Simulation summary

Compound & Symmetry & Functional & Remark & Volume per atom [A^3/atom] & measured \\
\hline
Y$_{2}$CoAuC & Cmmm, No. 65 & r²SCAN & - & 18.0 & - \\
MoPt$_{3}$ & Pmmm, No. 47 & MACE-MPA-0 (machine-learned potential) & - & 15.4 & - \\
TiIn2 & Cmmm & GGA-PBEsol & - & 19.8 & - \\
Hf$_{2}$Ta$_{2}$C$_{3}$ & C2/m, No. 12 & r²SCAN & - & 13.3 & - \\
RuPdAs & F-43m, No. 216 & HSE06 & - & 15.5 & - \\
Sc$_{4}$Co$_{5}$RhSn$_{4}$ & Pm, No. 6 & GGA-PBEsol & - & 16.2 & - \\
Zr$_{2}$TiCo$_{6}$P$_{6}$ & Fmmm, No. 69 & r²SCAN & - & 12.4 & - \\
copper aluminum diselenide & R3m, No. 160 & r²SCAN & - & 21.8 & CuAlSe2 (I-42d): volume 21.54 Å³/atom (diffraction) \\
Mg$_{6}$Ni$_{2}$Ag & C2/m, No. 12 & MACE-MPA-0 (machine-learned potential) & - & 17.7 & - \\
YNi2B2C & I4/mmm & MACE-MPA-0 (machine-learned potential) & - & 10.8 & - \\
Ti$_{2}$Pt$_{3}$Zn & C2/m, No. 12 & GGA-PBEsol & - & 14.6 & - \\
Sc$_{2}$TiZn$_{3}$ & P4/mmm, No. 123 & GGA-PBEsol & - & 16.9 & - \\
NbRu$_{5}$ & Cmmm, No. 65 & PET-OMat-S (machine-learned potential) & - & 14.6 & - \\
ordered Sn$_{0.2}$Ge$_{0.8}$S$_{0.4}$Te$_{0.6}$ & R3m, No. 160 & r²SCAN & - & 26.1 & - \\
PdNi5 & P-3m1 & MACE-MPA-0 (machine-learned potential) & - & 11.8 & - \\
Hf$_{2}$MnIr$_{2}$PtAl$_{2}$ & P-4m2, No. 115 & SevenNet-0 (machine-learned potential) & - & 15.7 & - \\
NaRuBi$_{2}$O$_{6}$ & P2$_{1}$/c, No. 14 & r²SCAN & not the ground state & 13.5 & - \\
ordered Zr$_{0.5}$Ti$_{0.5}$Ni$_{2}$ & Cmmm, No. 65 & PET-OMat-S (machine-learned potential) & - & 13.5 & - \\
Zr$_{4}$CoPd & P4/mcc, No. 124 & PET-OMat-S (machine-learned potential) & - & 19.4 & - \\
Sr2Sn3O8 & C2/m & r²SCAN & - & 15.0 & - \\
monoclinic SrLiAgAlSe₄ & C2, no. 5 & GGA-PBEsol & - & 23.6 & - \\
TaNi$_{2}$Al$_{2}$Ge & I4/mmm, No. 139 & BEEF-vdW & - & 13.7 & - \\
ordered Sc$_{0.1}$Ga$_{0.1}$Al$_{0.8}$N & Cm, No. 8 & BEEF-vdW & - & 11.2 & - \\
ScBiSb$_{2}$S$_{3}$Te$_{3}$ & Pm, No. 6 & PET-OMAD-S+D3(BJ) (machine-learned potential) & - & 25.9 & - \\